Calculated properties

HSE06 run on SrCaTi2F12 (R-3m, no. 166) finished: volume per atom = 13 A^3/atom
r2SCAN run on Ca3Cu3AsPSb (P-62c, no. 190) finished: volume per atom = 19 A^3/atom
r2SCAN run on W3Au (Pm-3n) finished: volume per atom = 16 A^3/atom
LDA run on Cs3RbPd2H4 (Amm2, no. 38) finished: volume per atom = 23 A^3/atom
PBEsol run on SnSi8C (R3m, no. 160) finished: volume per atom = 19 A^3/atom
r2SCAN run on CaCuAsF (P4/nmm, no. 129) finished: volume per atom = 16 A^3/atom
BEEF-vdW run on 2H-NbTe2 (P6_3/mmc, no. 194) finished: volume per atom = 28 A^3/atom [experiment: NbTe2 (C2/m): volume = 26.20 Å³/atom (diffraction)]
r2SCAN run on CsHS (I4/m) finished: volume per atom = 26 A^3/atom
HSE06+D3(BJ) run on Li2IrI2Br4 (C2/m, no. 12) finished: volume per atom = 25 A^3/atom
BLYP run on Cu2ZnBr4 (P-42m, no. 111) finished: volume per atom = 27 A^3/atom
r2SCAN run on YAlCO (R-3m, no. 166) finished: volume per atom = 13 A^3/atom
PET-MAD-S 1.6 (machine-learned potential) run on VRh3 (Pm-3m, no. 221) finished: volume per atom = 13 A^3/atom [experiment: volume = 13.55 Å³/atom (diffraction)]
PET-OMat-S (machine-learned potential) run on Ti4NiCo (P4/mmm, no. 123) finished: volume per atom = 14 A^3/atom
rVV10 run on SbVS4 (C2/m, no. 12) finished: volume per atom = 21 A^3/atom
r2SCAN run on Fe2PtB2 (P4/mbm, no. 127) finished: volume per atom = 10 A^3/atom
r2SCAN+D3(BJ) run on Sn2S3Te (Pmc2_1, no. 26) finished: volume per atom = 26 A^3/atom
HSE06 run on Mg2HgZnSe2S2 (C2, no. 5) finished: volume per atom = 24 A^3/atom
PET-OMat-S (machine-learned potential) run on Sn2Ge8S2Te7Se (Pm) finished: volume per atom = 27 A^3/atom
r2SCAN run on TaNiGa (I4mm) finished: volume per atom = 14 A^3/atom
HSE06 run on Rb2KCu3P2 (R-3m, no. 166) finished: volume per atom = 26 A^3/atom
PBEsol run on Ca2Pd2Bi (C2/c, no. 15) finished: volume per atom = 23 A^3/atom
PBEsol run on YZn2Al2 (Fmmm, no. 69) finished: volume per atom = 18 A^3/atom
PBEsol run on Rh2CuAl3 (P4/mmm) finished: volume per atom = 13 A^3/atom
r2SCAN run on WN2 (P6_422, no. 181) finished: volume per atom = 21 A^3/atom [experiment: WN2 (R-3m): volume = 13.18 Å³/atom (diffraction)]